Computed values

| Crystal | Space group | Case | Functional | Average volume per atom [Å³/atom] | lab value |
|---|---|---|---|---|---|
| Sc2O2Se | I-4m2 | - | GGA-PBE | 16 | - |
| Co3Pt2Cu3 | P4mm | - | GGA-PBEsol | 12 | - |
| CP2 | Pa-3 | - | revTPSS | 12 | - |
| CuZnS2 | P3m1 | +3% biaxial strain in the (0001) plane | PET-MAD-S 1.6 (machine-learned potential) | 19 | - |
| YGaAlN3 | Cm | Cm order with 29% unlike pairs | PET-MAD-S 1.6 (machine-learned potential) | 13 | - |
| Li2MgPb | P63/mmc | (10-10) biaxial strain, ε = -2.4% | r²SCAN | 22 | unstrained Li2MgPb (Fm-3m): volume = 19.49 Å³/atom (diffraction) |
| Au | Fm-3m | - | LDA | 17 | volume = 16.96 Å³/atom (diffraction) |
| tungsten disulphide (WS2) | Pnma | - | GFN1-xTB (tight binding) | 18 | WS2 (R3m): volume = 17.74 Å³/atom (diffraction) |